compound & symmetry & case & measured & method & remark & computed band-gap energy [eV] \\
\hline
CdPTe3 & C2/m & +3.6% biaxial strain in the (001) plane & - & HSE06 hybrid DFT & - & 1.02 \\
rutile SnO$_2$ & - & [100] axis strained uniaxially by -1.5% & unstrained SnO2 (P42/mnm): band gap = 3.5 eV (approximate) & HSE06 hybrid DFT & - & 2.88 \\
HgZn$_3$S$_2$Se$_2$ & Cm, monoclinic & +1.5% [100] uniaxial strain, lateral dimensions fixed & - & HSE06@PBE & - & 1.31 \\
ZnGeN$_2$ & P3m1, trigonal & [11$\bar{2}$0] axis strained uniaxially by +2.4% & unstrained ZnGeN2 (Pna21): band gap = 3.3 eV (approximate value) & B3LYP & doubtful: the step to a band edge, which was taken from another method's bands, may not hold here & 0.54 \\
Zn$_2$SSe & Ima2, orthorhombic & - & - & PBEsol+D3(BJ) & - & 1.75 \\
TiNb$_3$Ir$_8$ intermetallic & P$\bar{4}$m2, tetragonal & - & - & LAK & - & 0.00 \\
lanthanum aluminum oxide LaAlO$_3$ & I4/mcm, tetragonal & [001] axis strained uniaxially by -1.5% & unstrained LaAlO3 (amorphous): band gap = 5.6 eV & DFT (PBE) & - & 3.72 \\
cubic BSb & - & - & - & HSE06@PBE & - & 1.25 \\
cesium rubidium zirconium chloride CsRbZrCl$_6$ & F$\bar{4}$3m, cubic & [110] axis strained uniaxially by +1.6% & - & HSE06@PBE & - & 5.35 \\
Cd$_6$S$_3$Se$_2$Te & Cm, monoclinic & [001] axis strained uniaxially by -0.5% & - & HSE06@PBE & - & 1.30 \\
strontium zirconium titanium oxide Sr$_2$ZrTiO$_6$ & I4/m, tetragonal & P = 3 GPa & - & TPSS & - & 3.00 \\
CuAlO2 & P3m1 & - & - & MS2 & - & 0.00 \\
potassium manganese fluoride K$_2$MnF$_6$ & Fm$\bar{3}$m, cubic & - & - & r2SCAN meta-GGA & - & 3.52 \\
HfZr2O6 & I4/mmm & at 6 GPa & - & DFT (PBE) & - & 3.48 \\
yttrium scandium aluminum nitride YScAlN$_3$ & Imm2, orthorhombic & - & - & PBEsol0 & - & 2.20 \\
2H-GaP & - & biaxially strained by +3% in the (0001) plane & GaP (P63mc): band gap = 2.19 eV (nanostructure, film, 10 K, photoluminescence excitation) & GW (G0W0 from PBE) & - & 1.28 \\